Calculations on cubic Ca4TlPb3 in Im-3m, no. 229 with PBEsol yield a shear modulus of 9 GPa and a Young's modulus (Y) of 26 GPa. With r2SCAN+rVV10, we obtain for cubic ScIr3B in Pm-3m, no. 221 a shear modulus of 136 GPa and a Young's modulus (Y) of 349 GPa. With r2SCAN, we obtain for Sc6TeO12 in R-3 a shear modulus of 35.8 GPa and a Young's modulus (Y) of 97.2 GPa. Calculations on monoclinic Mg2Ga2O5 in C2/m, no. 12 with r2SCAN yield a shear modulus of 98 GPa and a Young's modulus (Y) of 246 GPa. Calculations on orthorhombic NiO2 in Pnma, no. 62 with r2SCAN+U yield a shear modulus of 99 GPa and a Young's modulus (Y) of 248 GPa. Calculations on Zn2InNS2 in Cmc21 with r2SCAN+rVV10 yield a shear modulus of 40 GPa and a Young's modulus (Y) of 104 GPa. Calculations on RbNaMgBr2Cl2 in Pmc21 with r2SCAN yield a shear modulus of 13 GPa and a Young's modulus (Y) of 32 GPa. With r2SCAN+rVV10, we obtain for tetragonal ScZr2Te2 in I4mm, no. 107 a shear modulus of 32 GPa and a Young's modulus (Y) of 78 GPa. Calculations on Bi4TaV3O16 in P2 with r2SCAN+U yield a shear modulus of 31 GPa and a Young's modulus (Y) of 84 GPa. With r2SCAN, we obtain for orthorhombic Zn5Ga12O2N14 in Pnnm, no. 58 a shear modulus of 83 GPa and a Young's modulus (Y) of 214 GPa. Calculations on tetragonal Be2TeSe in I-42d, no. 122 with r2SCAN+rVV10 yield a shear modulus of 49 GPa and a Young's modulus (Y) of 120 GPa. With r2SCAN+rVV10, we obtain for cubic LiInSeS in F-43m, no. 216 a shear modulus of 36 GPa and a Young's modulus (Y) of 89 GPa. With r2SCAN+U, we obtain for rhombohedral TiTa3O6 in R-3, no. 148 a shear modulus of 83 GPa and a Young's modulus (Y) of 215 GPa. Calculations on TaBe2 in Fd-3m with PBEsol yield a shear modulus of 124 GPa and a Young's modulus (Y) of 301 GPa. With r2SCAN+U, we obtain for cubic Pb2MgMoO6 in Fm-3m, no. 225 a shear modulus of 68 GPa and a Young's modulus (Y) of 178 GPa. With r2SCAN+rVV10, we obtain for tetragonal Ca3PbS4 in I4/mmm, no. 139 a shear modulus of 39 GPa and a Young's modulus (Y) of 97 GPa. Calculations on cubic LiIn2S4 in Fd-3m, no. 227 with r2SCAN+rVV10 yield a shear modulus of 14 GPa and a Young's modulus (Y) of 39 GPa. Calculations on Al3NbO6 in P63/mmc with r2SCAN+rVV10 yield a shear modulus of 133 GPa and a Young's modulus (Y) of 338 GPa. Calculations on rhombohedral ZnPdO3 in R3c, no. 161 with r2SCAN+rVV10 yield a shear modulus of 85 GPa and a Young's modulus (Y) of 224 GPa. With r2SCAN+U, we obtain for wolframite-type MgWO4 in P2/c, no. 13 a shear modulus of 70 GPa and a Young's modulus (Y) of 182 GPa. With r2SCAN, we obtain for monoclinic TiNb3 in P2/m, no. 10 a shear modulus of 34 GPa and a Young's modulus (Y) of 96 GPa. When Ti0.25Nb0.75 (alloy, Im-3m) is measured, the Young's modulus is 104 GPa (298 K, dynamic impact). Calculations on tetragonal NaAsN2 in I-42d, no. 122 with r2SCAN+rVV10 yield a shear modulus of 59 GPa and a Young's modulus (Y) of 150 GPa. With PBEsol, we obtain for rhombohedral ScNbTe3 in R3m, no. 160 a shear modulus of 16 GPa and a Young's modulus (Y) of 40 GPa. With r2SCAN, we obtain for magnesite (MgCO3) in R-3c, no. 167 a shear modulus of 72 GPa and a Young's modulus (Y) of 179 GPa. When it is measured, the shear modulus is 68 GPa (Voigt-Reuss-Hill average of ultrasonic constants) and the Young's modulus is 169.7 GPa (magnesite). Calculations on rhombohedral InGeTe2 in R-3m, no. 166 with r2SCAN+rVV10 yield a shear modulus of 23 GPa and a Young's modulus (Y) of 60 GPa. Calculations on Be3Hf2O7 in P-421m with r2SCAN yield a shear modulus of 118 GPa and a Young's modulus (Y) of 298 GPa. Calculations on BiHgSe in P-3m1 with r2SCAN+rVV10 yield a shear modulus of 7 GPa and a Young's modulus (Y) of 19 GPa. With r2SCAN, we obtain for monoclinic BeIn4Se7 in C2, no. 5 a shear modulus of 18 GPa and a Young's modulus (Y) of 46 GPa. Calculations on tetragonal Na2NiO2 in I4/mmm, no. 139 with r2SCAN+U yield a shear modulus of 29 GPa and a Young's modulus (Y) of 73 GPa. Calculations on Pt3S2 in Immm with r2SCAN+rVV10 yield a shear modulus of 44 GPa and a Young's modulus (Y) of 122 GPa. Calculations on tetragonal NaLi3Cu2Sn2 in P-4m2, no. 115 with r2SCAN yield a shear modulus of 35 GPa and a Young's modulus (Y) of 85 GPa. Calculations on hexagonal ScSe in P6_3/mmc, no. 194 with r2SCAN yield a shear modulus of 52 GPa and a Young's modulus (Y) of 131 GPa.